Calculated properties

In the lab, V3Sn (Pm-3n) shows a = 4.984 Å (A15). At the DFT (r2SCAN) level, A15 V3Sn (Pm-3n) shows a unit cell dimension a of 4.935 angstrom, a ρ of 7.502 g/cm³, a mean nearest-neighbor separation of 2.540 angstrom, a min. Sn–1NN distance of 2.759 angstrom and a maximum distance from Sn to its first-shell neighbors of 2.759 angstrom.
At the DFT (r2SCAN) level, rhombohedral Sc2ZnO4 (R3m, No. 160) shows a unit cell dimension a of 3.371 angstrom, a lattice parameter c of 26.07 angstrom, a ρ of 4.257 g/cm³ and a mean nearest-neighbor separation of 2.013 angstrom.
At the HSE06+D3 level, BFCl2 (Cmcm) (at 3 GPa) shows a unit cell dimension a of 5.649 angstrom, a length of lattice vector b of 5.096 angstrom, a lattice parameter c of 10.34 angstrom, a ρ of 2.249 g/cm³, a mean nearest-neighbor separation of 1.521 angstrom and a min. B–1NN distance of 1.319 angstrom.
At the DFT (r2SCAN) level, monoclinic TaMo (C2/m, No. 12) shows a unit cell dimension a of 9.700 angstrom, a length of lattice vector b of 4.535 angstrom, a lattice parameter c of 5.523 angstrom, a ρ of 13.75 g/cm³, a mean nearest-neighbor separation of 2.748 angstrom and a conventional unit-cell parameter β of 124.4 °.
Experimentally, CdTe (wurtzite, P63mc) at ambient pressure has a = 4.57, c = 7.47 Å (298 K) and a density of 5.9 g/cm³ (300 K). At the DFT (r2SCAN) level, wurtzite cadmium telluride (P63mc, No. 186) (at 2 GPa) shows a unit cell dimension a of 4.562 angstrom, a lattice parameter c of 7.493 angstrom, a ρ of 5.904 g/cm³, a mean nearest-neighbor separation of 2.798 angstrom, a min. Te–1NN distance of 2.798 angstrom and a maximum distance from Te to its first-shell neighbors of 2.801 angstrom.
In the lab, unstrained In (A6, I4/mmm) shows a density of 7.31 g/cm³ (298 K). In the lab, unstrained In (tetragonal, I4/mmm) shows a = 3.252, c = 4.946 Å (299 K). At the DFT (r2SCAN) level, body-centered tetragonal indium (-1% uniaxial strain along [001]) shows a unit cell dimension a of 3.300 angstrom, a lattice parameter c of 4.790 angstrom, a ρ of 7.308 g/cm³, a mean nearest-neighbor separation of 3.300 angstrom, a min. In–1NN distance of 3.300 angstrom and a maximum distance from In to its first-shell neighbors of 3.344 angstrom.
At the DFT (r2SCAN) level, monoclinic CaC2N2Se2 (C2/c, No. 15) shows a unit cell dimension a of 10.19 angstrom, a length of lattice vector b of 6.580 angstrom, a lattice parameter c of 7.898 angstrom, a ρ of 3.136 g/cm³, a mean nearest-neighbor separation of 1.542 angstrom and a conventional unit-cell parameter β of 90.10 °.
At the DFT (r2SCAN) level, hexagonal Lu3ScB8 (P6/mmm, No. 191) shows a unit cell dimension a of 6.419 angstrom, a lattice parameter c of 3.651 angstrom, a ρ of 8.367 g/cm³, a mean nearest-neighbor separation of 2.094 angstrom, a min. B–1NN distance of 1.831 angstrom and a maximum distance from B to its first-shell neighbors of 1.875 angstrom.
In experiments on MgO2 (Pa-3), the density is 3.3 g/cm³. In experiments on MgO2 (Pa-3), a = 4.839 Å (nanostructure, powder XRD matched to a JCPDF card). At the DFT (r2SCAN) level, MgO2 (Pa-3) shows a unit cell dimension a of 4.826 angstrom, a ρ of 3.327 g/cm³, a mean nearest-neighbor separation of 1.689 angstrom, a min. Mg–1NN distance of 2.073 angstrom and a maximum distance from Mg to its first-shell neighbors of 2.073 angstrom.
At the r2SCAN+D3(BJ) level, monoclinic PtPdTe3S (Cm, No. 8) shows a unit cell dimension a of 6.839 angstrom, a length of lattice vector b of 3.945 angstrom, a lattice parameter c of 10.02 angstrom, a ρ of 8.805 g/cm³, a mean nearest-neighbor separation of 2.628 angstrom and a mean S–neighbor distance (3 nearest neighbors) of 2.540 angstrom.
According to hybrid DFT (HSE06), Ca2LaBiO6 (R-3) has a unit cell dimension a of 5.992 angstrom, a lattice parameter c of 14.74 angstrom, a ρ of 5.696 g/cm³ and a mean nearest-neighbor separation of 2.175 angstrom.
At the DFT (r2SCAN) level, monoclinic Cu2CdGeSeTe3 (Cm, No. 8) (-1.5% biaxial strain in the (001) plane) shows a unit cell dimension a of 8.465 angstrom, a length of lattice vector b of 8.483 angstrom, a lattice parameter c of 7.299 angstrom, a ρ of 5.975 g/cm³, a mean nearest-neighbor separation of 2.503 angstrom and a min. Te–1NN distance of 2.555 angstrom.